First-principles data

Task: estimate the r²SCAN result for α-quartz silica (space group P3_121, No. 152).
Answer: volume 13 Å³/atom
In the lab, it shows a volume of 12.56 Å³/atom (diffraction).

Task: estimate the r²SCAN+U result for VCuO3 (space group I4/mmm, No. 139).
Answer: volume 45 Å³/atom

Task: estimate the r²SCAN result for CuCaSr (space group Pnma, No. 62).
Answer: volume 34 Å³/atom

Task: estimate the r²SCAN+rVV10 result for RbZnAuS2 (space group Cmme).
Answer: volume 24 Å³/atom

Task: estimate the r²SCAN+rVV10 result for Hg3PtCs (space group Pm-3m, No. 221).
Answer: volume 30 Å³/atom

Task: estimate the GGA-PBE result for AuK2As (space group Cmcm, No. 63).
Answer: volume 31 Å³/atom

Q: What does r²SCAN+U give for Tc2CoPbO6 (space group R3, No. 146)?
A: The volume is 12 Å³/atom.

Task: estimate the r²SCAN+rVV10 result for potassium diuranate (K2U2O7) (space group P2_1/m, No. 11).
Answer: volume 16 Å³/atom
As measured, K2U2O7 (P21) has a volume of 15.93 Å³/atom (diffraction).

Q: What does HSE give for barium copper sulfur fluoride (BaCuSF) (space group P4/nmm, No. 129)?
A: The volume is 19 Å³/atom.

Q: What does r²SCAN+U give for vanadium(II) bromide (VBr2) (space group P312, No. 149)?
A: The volume is 26 Å³/atom.

Task: estimate the r²SCAN result for In3Tl3Se2S4 (space group R-3m, No. 166).
Answer: volume 25 Å³/atom

Task: estimate the r²SCAN result for RuULiO6 (space group P-31c, No. 163).
Answer: volume 11 Å³/atom

Q: What does r²SCAN+rVV10 give for V2Ni5O10F2 (space group C2, No. 5)?
A: The volume is 11 Å³/atom.

Q: What does r²SCAN+rVV10 give for CsClF2 (space group I4/mcm)?
A: The volume is 22 Å³/atom.

Task: estimate the r²SCAN result for WHfLi2O6 (space group R3, No. 146).
Answer: volume 11 Å³/atom

Task: estimate the GGA-PBE result for Pt6Pd2Rh (space group Immm, No. 71).
Answer: volume 15 Å³/atom

Q: What does r²SCAN+rVV10 give for LuCsS2 (space group P6_3/mmc, No. 194)?
A: The volume is 27 Å³/atom.

Q: What does GGA-PBE give for VAgRb2S4 (space group Fddd, No. 70)?
A: The volume is 30 Å³/atom.
Experimentally, it has a volume of 28.16 Å³/atom (diffraction).

Task: estimate the r²SCAN result for Pd5BaSb3 (space group Cmcm, No. 63) (spin polarisation off).
Answer: volume 22 Å³/atom

Q: What does GGA-PBE give for potassium lanthanum sulfide (KLaS2) (space group R-3m, No. 166)?
A: The volume is 29 Å³/atom.
In the lab, it shows a volume of 28.79 Å³/atom (300 K, diffraction).

Q: What does r²SCAN give for InRhNiMg (space group F-43m, No. 216)?
A: The volume is 15 Å³/atom.

Task: estimate the r²SCAN result for Sr2As2O2Se3 (space group C2/c, No. 15).
Answer: volume 24 Å³/atom

Q: What does r²SCAN give for Rh5Ni4H3 (space group Immm, No. 71)?
A: The volume is 10 Å³/atom.

Task: estimate the r²SCAN result for K4NaTlO4 (space group I222).
Answer: volume 19 Å³/atom